As measured, unstrained GeO2 (rutile, P42/mnm) has a band gap of 4.68 eV (10 K, optical absorption). germanium dioxide (space group Cc) (+1.5% biaxial strain in the (001) plane, other dimensions held) was studied in DFT-PBE, where its calculated energy band gap equals 3.28 eV.